When Mn4SiGe3 (R3) is calculated with PET-OMat-S (machine-learned potential), the volume is 13.2 Å³/atom.

We ran PET-OMat-S (machine-learned potential) on orthorhombic AsB₈P₆Sb (Amm2) and found that its volume is 12.7 Å³/atom.

We ran PBEsol on rhombohedral Al₃Ga₂Zn₃ (R3̄m) and found that its volume is 15.8 Å³/atom.

When monoclinic Al₂CaLaSi₂ (C2/m) is calculated with LDA, the volume is 21.4 Å³/atom.

When monoclinic AgCo₄MnSe₃Te₅ (Cm) is calculated with MACE-MPA-0 (machine-learned potential), the volume is 21.4 Å³/atom.

When La3Y5ScGa6 (F222) is calculated with PBEsol, the volume is 25.8 Å³/atom.

When monoclinic scandium(III) telluride (C2/m) is calculated with PBEsol, the volume is 28.5 Å³/atom. When Sc2Te3 (Fddd) is measured, the volume is 29.41 Å³/atom (298 K, diffraction).

When tetragonal Co₈V (I4/mmm) is calculated with MEAM (force field), the volume is 11.1 Å³/atom.

When orthorhombic AuNbV (Cmmm) is calculated with PBEsol, the volume is 15.8 Å³/atom.

We ran r2SCAN on tetragonal Al₂GaInN₄ (I4̄) and found that its volume is 11.8 Å³/atom.

When monoclinic GaInS₂Se (Cm) is calculated with PET-OMat-S+D3(BJ) (machine-learned potential), the volume is 24.4 Å³/atom.

When tetragonal Ag₁₀HfTi (I4/mmm) is calculated with SevenNet-0 (machine-learned potential), the volume is 18.3 Å³/atom.

We ran SevenNet-l3i5 (machine-learned potential) on beta-lead dioxide (P4₂/mnm) and found that its volume is 14.7 Å³/atom. Measurements on PbO2 (P42/mnm) find a volume of 13.87 Å³/atom (diffraction).

We ran PET-OMat-S+D3(BJ) (machine-learned potential) on monoclinic Cu₂MgSSe₃Si (Cm) and found that its volume is 20.6 Å³/atom.

When UCoSn (P-62m) is calculated with PBEsol, the volume is 18.5 Å³/atom.

We ran r²SCAN+D3(BJ) on Sc4Ge2N (I4/mmm) and found that its volume is 18.0 Å³/atom.